DFT results

| Formula | Space group | Theory | Enthalpy of formation [eV/atom] | measured |
|---|---|---|---|---|
| ThSi2-type BaGe2 | I41/amd | revPBE | -0.50 | - |
| B20 ReSi | - | vdW-DF2 | 0.03 | formation enthalpy -52.7 kJ/mol (cubic, 298 K, uncertainty 20.9 kJ/mol) |
| monoclinic CdSiO3 | - | B3LYP | -2.32 | formation enthalpy -1189 kJ/mol (monoclinic, 298 K) |
| BiAgP2Se6 | R-3 | DFT-PBE | -0.20 | - |
| L12 Pd3La | Pm-3m | BEEF-vdW, with its ensemble's spread | -0.83 | - |
| Bi4Pb7Se13 | C2/m | MS2 | -0.44 | - |
| rocksalt KBr | - | AM05 | -1.73 | formation enthalpy -94.12 kcal/mol (NaCl type, 298 K) |
| ReK2H9 | P-62m | DFT (LDA) | -0.42 | - |
| CrB-type ScSi | - | r2SCANh | -0.87 | - |
| PbFe12O19 | P63/mmc | HSEsol | -1.74 | - |
| V3LiO8 | P21/m | vdW-DF2 | -2.61 | - |
| cubic Laves phase Cr2Nb | - | BEEF-vdW, with its ensemble's spread | -0.01 | formation enthalpy -8.701 kJ/mol (drop solution calorimetry) |